{"compound": "F3H6NiO3", "space_group": "#160", "method": "DFT (PBEsol)", "total magnetic moment per atom [μ_B/atom]": 0.08}
{"compound": "Cl6Cs2LiMn", "space_group": "#225", "method": "DFT (r2SCAN)", "V/N [Å³ per atom]": 25.9}
{"compound": "Zr6CrSb2", "space_group": "P-62m", "system": "-0.5% uniaxial strain along [1-100]", "method": "hybrid DFT (HSE06)", "average DOS within approximately ±0.2 eV of the Fermi level [states/eV per atom]": 0.465, "strain-induced change in total energy [meV/atom]": 0.175, "uniaxial normal stress (compression negative) [GPa]": -0.540}
{"compound": "Al2Ge2O7", "space_group": "#96", "method": "DSH", "theoretical E_gap [eV]": 6.88}
{"compound": "Rh5Co", "space_group": "P-3m1", "system": "+1% biaxial strain in the (0001) plane", "method": "DFT (r2SCAN)", "total magnetic moment per atom [μ_B/atom]": 0.46}
{"compound": "Bi2ClO4Tm", "space_group": "#123", "experimental value": "volume = 16.29 Å³/atom (diffraction)", "method": "DFT (PBEsol)", "V/N [Å³ per atom]": 16.2}
{"compound": "Ruddlesden-Popper MoO4Sr2", "method": "DFT (LDA)", "average DOS within approximately ±0.2 eV of the Fermi level [states/eV per atom]": 0.366}
{"compound": "AlAu2GaY", "space_group": "#129", "system": "under biaxial strain of +0.8% in the (001) plane", "method": "DFT (r2SCAN)", "remark": "doubtful", "strain-induced change in total energy [meV/atom]": 0.948}
{"compound": "N2ScY", "space_group": "#5", "method": "DFT (r2SCAN)", "enthalpy of formation [eV atom⁻¹]": -2.06}
{"compound": "CoFe3NiPt", "space_group": "#99", "method": "DFT (PBEsol)", "average DOS within approximately ±0.2 eV of the Fermi level [states/eV per atom]": 1.059, "spin polarisation near the Fermi level [%]": -69.09, "largest atomic spin magnetic moment [μ_B]": 2.820}
{"compound": "AlCaLi2", "space_group": "#194", "method": "PET-OMAD-S (machine-learned potential)", "enthalpy of formation [eV atom⁻¹]": -0.04}
{"compound": "BrCu", "space_group": "#186", "system": "at p = 3 GPa", "experimental value": "BrCu (F-43m) at ambient pressure: density = 5.05 g/cm³; BrCu (hP4, P63mc) at ambient pressure: a = 4.06 Å", "method": "DFT (PBEsol)", "length of lattice vector a [Å]": 3.868, "length of lattice vector c [Å]": 6.420, "crystal density [g cm⁻³]": 5.727, "mean nearest-neighbour (NN) spacing [Å]": 2.372, "mean distance between the copper site and the 4 closest atoms [Å]": 2.382}
{"compound": "Fe9Hf2Sc", "space_group": "#166", "system": "under biaxial strain of +1.5% in the (0001) plane", "method": "PBEsol+DMFT", "largest lasting magnetic moment of any d shell in the paramagnetic regime [μ_B]": 1.233, "max. d-shell μ_inst [μ_B]": 2.104, "quasiparticle mass renormalisation": 2.365}
{"compound": "Cu2GaMn", "space_group": "#123", "method": "DFT (r2SCAN)", "remark": "not the ground state", "total magnetic moment per atom [μ_B/atom]": 0.93}
{"compound": "PdSbSr", "space_group": "#194", "method": "DFT (r2SCAN)", "c33 [GPa]": 64.83, "c44 [GPa]": 24.28, "Poisson's ratio (Voigt–Reuss–Hill average)": 0.343, "longitudinal wave velocity of the polycrystalline aggregate [km s⁻¹]": 3.701, "polycrystalline shear wave velocity [km s⁻¹]": 1.811, "Debye temperature (elastic) [K]": 200.9}
{"compound": "Al2BIn3Sb6", "space_group": "#156", "method": "DFT (PBEsol)", "V/N [Å³ per atom]": 30.0}